NaAu2Ga4 (Pnma): theory against experiment

Volume: experiment: 19.05 Å³/atom (293 K, diffraction) | calculated: r²SCAN 19.07 Å³/atom